Computed values

Na2YAsO4 (P2/m); OFR2; volume 13 Å³ per atom
TaCo2Al5 (I4/mmm); GGA-PBEsol; volume 13 Å³ per atom
ordered PbGe₀.₂₅Si₁.₇₅ (P3m1); r²SCAN (remark: doubtful: the cell's symmetry or starting geometry may have kept it from a lower structure); volume 26 Å³ per atom
MgPd₂Ga (Fm3̄m); MS1; volume 15 Å³ per atom
BaSnScNbO₆ (R3m); SevenNet-0 (machine-learned potential); volume 15 Å³ per atom
ZrSeS (P4̄m2); N12; volume 24 Å³ per atom
MgO; LDA+U; volume 9 Å³ per atom; vs experimental value: volume = 9.33 Å³/atom (diffraction)
Ti₅Te₄ (I4/m), +1.6% biaxial strain in the (100) plane; PET-OMat-S (machine-learned potential); volume 22 Å³ per atom; vs experimental value: unstrained Ti5Te4 (I4/m): volume = 21.65 Å³/atom (diffraction)
Rh₂CoPtAl₄ (R3̄m), +2% biaxial strain in the (0001) plane; MACE-MPA-0 (machine-learned potential); volume 14 Å³ per atom
TiFe₃PtNi (Amm2); MACE-MPA-0 (machine-learned potential); volume 13 Å³ per atom
Rh₃PtCu (R3m), at 2.5 GPa; GGA-PBEsol; volume 13 Å³ per atom
SrRuO₃ (Imma), +1% biaxial strain in the (010) plane; GGA-PBEsol; volume 12 Å³ per atom; vs experimental value: unstrained SrRuO3 (Pnma): volume = 12.08 Å³/atom (diffraction)
WB2 (R-3m); HSE; volume 9 Å³ per atom; vs experimental value: WB2 (P6/mmm): volume = 8.03 Å³/atom (diffraction)
α-CF₄, at 2 GPa; DFT-LDA; volume 10 Å³ per atom; vs experimental value: CF4 (C2/c) at ambient pressure: volume = 13.28 Å³/atom (diffraction)
LaInCdTeSe₂ (Pm); r²SCAN; volume 34 Å³ per atom
V₂CrRh₅ (Cm); PET-OMat-S (machine-learned potential); volume 14 Å³ per atom
Nb3MoN3 (Immm); r²SCAN; volume 12 Å³ per atom
cubic Laves phase CaNi₂; AM05; volume 15 Å³ per atom
VTl₂F₄ (I4/mmm), -2% biaxial strain in the (110) plane; GGA-PBEsol; volume 16 Å³ per atom
RuFe₂ZnC (P4/mmm), at 10 GPa; GGA-PBEsol; volume 11 Å³ per atom
Ca₂IrNi₃P₄ (P4̄m2), at 8 GPa; r²SCAN; volume 14 Å³ per atom
VCrP₈ (C2); PET-OMat-S (machine-learned potential); volume 15 Å³ per atom
Rb₂GeClBr₅ (I4mm), +1.6% biaxial strain in the (001) plane; PET-MAD-S 1.6 (machine-learned potential); volume 32 Å³ per atom
MoPd₈ (I4/mmm); MEAM (force field); volume 15 Å³ per atom
BCl₃ (P6₃/m), at 8 GPa; DFT-LDA; volume 17 Å³ per atom
Rb₂AgBr₇ (I4/mmm); r²SCAN; volume 36 Å³ per atom
LuNi₄Ga₂Al (R3̄m); MACE-MPA-0 (machine-learned potential); volume 14 Å³ per atom
VNi₇Ge₂ (I4/mmm); GGA-PBEsol; volume 12 Å³ per atom
Zn₃SSeTe (Imm2), -1.5% uniaxial strain along [010]; r²SCAN; volume 23 Å³ per atom
Zr2WTiTe8 (C2/m), -4.5% biaxial strain in the (100) plane; r2SCAN+rVV10; volume 27 Å³ per atom
Zn₂InBi₂ (I4/mmm); r2SCAN-L; volume 27 Å³ per atom
Sc₂Ga₃ (Immm), +1% biaxial strain in the (100) plane; r²SCAN; volume 19 Å³ per atom